DFT results

Crystal & Space group & experimental value & Functional & Remark & Calculated bandgap [eV] \\
\hline
perovskite MnVO3 & - & - & r²SCAN & - & 0.00 \\
Th(AsO4)Cl & C2/c & - & HSE & - & 6.56 \\
LaSeBr & Pnma & - & GGA-PBE & - & 1.59 \\
K2CuTaSe4 & No. 70 & - & HSE & - & 2.88 \\
CaCdI4 & No. 8 & - & r2SCAN+rVV10 & - & 2.98 \\
PbBiO2F & P4/nmm & - & an optimally tuned hybrid with spin-orbit coupling & - & 2.16 \\
BaZnF4 & No. 121 & - & HSE & - & 7.48 \\
Co2ZnGa2 & No. 12 & - & r²SCAN & - & 0.00 \\
Ba2Cu2ThS5 & C2/m & band gap = 1.86 eV (single crystal, single-crystal optical measurement) & HSE & - & 1.74 \\
Gd4Mg5Ag7 & P-43m & - & GGA-PBE & - & 0.00 \\
Cs5MnO4 & No. 2 & - & r²SCAN & - & 0.73 \\
CrVTcO6 & No. 102 & - & r2SCAN+U & - & 0.00 \\
NdOs2Si2 & No. 139 & - & r²SCAN & 4f levels left out & 0.00 \\
CsMgI3 & Pm-3m & CsMgI3 (CsNiCl3 type, P63/mmc): band gap = 4.8 eV (approximate value) & an optimally tuned hybrid with spin-orbit coupling & - & 3.17 \\
Ti2Te3 & P-3m1 & - & r2SCAN+rVV10 & - & 0.00 \\
Ga2Te3 & No. 9 & Ga2Te3 (F-43m): band gap = 1.3 eV & HSEsol & - & 1.31 \\
Cs2SiP2 & Ibam & - & an optimally tuned hybrid with spin-orbit coupling & - & 2.50 \\
Rb3K2Fe2F9 & No. 15 & - & r2SCAN+U & - & 3.01 \\
TlAs & No. 19 & - & HSE & - & 0.48 \\
KLi2NbO4 & No. 40 & - & DD-r2SCANH with spin-orbit coupling & - & 7.90 \\
Tl3SF & No. 62 & - & HSE & - & 1.13 \\
Ag5Au3Hg4P8 & No. 10 & - & HSE & - & 0.35 \\
MgCd2WO6 & No. 146 & - & HSEsol & - & 4.06 \\
SnMoSiO7 & No. 1 & - & r2SCANh & - & 3.88 \\
CuPt-ordered In0.5Ga0.5P & No. 160 & band gap = 1.85 eV (CuPt-ordered, 298 K, ordered alloy, smallest gap observed) & HSEsol & - & 1.53 \\
LiSrSeF & P4/nmm & - & HSE & - & 4.10 \\
CsNaAu2S2 & Cm & - & r2SCAN+rVV10 & - & 2.12 \\
Bi2O2(SeO3) & No. 8 & - & HSE & - & 3.25 \\
KAl(SO4)2 & No. 148 & - & HSE & - & 7.88 \\
Rb2K4S3 & No. 38 & - & r2SCAN+rVV10 & - & 2.56 \\
LiCoNiGe & No. 216 & - & r²SCAN & - & 0.00 \\
ZrSeS & P3m1 & ZrSeS (P-3m1): band gap = 1.46 eV (single crystal, n-type, approximate) & HSE & - & 1.35 \\